First-principles data

calcium manganese oxide Ca2MnO3 (Immm), +1.2% uniaxial deformation along [010]
functional: r2SCAN
cell length a: 3.290 angstrom
b: 4.775 angstrom
c lattice constant: 9.848 angstrom
mass per unit volume: 3.930 g/cm3
mean nearest-neighbor separation: 2.285 angstrom
minimum distance from O to its nearest neighbors: 2.256 angstrom

Si2C3 (R3m), 2 GPa
functional: r²SCAN+rVV10
remark: doubtful: the cell's symmetry or starting geometry may have kept it from a lower structure
cell length a: 2.796 angstrom
c lattice constant: 42.41 angstrom
mass per unit volume: 3.199 g/cm3
relative volume variation: -1.170 %

InGaSbAs (Cm), 1.5 GPa
functional: r2SCAN
cell length a: 14.26 angstrom
b: 4.290 angstrom
c lattice constant: 7.436 angstrom
mass per unit volume: 5.654 g/cm3
mean nearest-neighbor separation: 2.552 angstrom
minimum distance from Ga to its nearest neighbors: 2.452 angstrom

YFe2Ge2 (I4/mmm), +1.5% biaxial strain in the (001) plane
functional: PBEsol
cell length a: 4.011 angstrom
mass per unit volume: 7.356 g/cm3
mean nearest-neighbor separation: 2.467 angstrom
minimum distance from Fe to its nearest neighbors: 2.305 angstrom
longest Fe bond length in the first coordination shell: 2.305 angstrom
out-of-plane strain ε⊥ for the (001) orientation: -2.106 %
experimental value: unstrained YFe2Ge2 (ThCr2Si2-type tetragonal, I4/mmm): a = 3.968, c = 10.463 Å (X-ray powder diffraction refinement)

MgZr3Ir2NiGa2 (Amm2)
functional: r2SCAN
cell length a: 3.420 angstrom
b: 12.53 angstrom
c lattice constant: 7.192 angstrom
mass per unit volume: 9.487 g/cm3
mean nearest-neighbor separation: 2.614 angstrom

V3Se4 (P-1)
functional: PBEsol
cell length a: 3.321 angstrom
b: 6.068 angstrom
c lattice constant: 6.755 angstrom
mass per unit volume: 6.534 g/cm3
mean nearest-neighbor separation: 2.454 angstrom
minimum distance from V to its nearest neighbors: 2.411 angstrom

In3Al2N4Sb (R3m), 1.5 GPa
functional: r2SCAN
cell length a: 3.518 angstrom
c lattice constant: 45.89 angstrom
mass per unit volume: 5.835 g/cm3
mean nearest-neighbor separation: 2.108 angstrom
minimum distance from N to its nearest neighbors: 1.825 angstrom
longest N bond length in the first coordination shell: 2.257 angstrom

LaPS (Pnma)
functional: HSE06
cell length a: 5.699 angstrom
b: 5.589 angstrom
c lattice constant: 17.27 angstrom
mass per unit volume: 4.875 g/cm3
mean nearest-neighbor separation: 2.659 angstrom
minimum distance from S to its nearest neighbors: 2.878 angstrom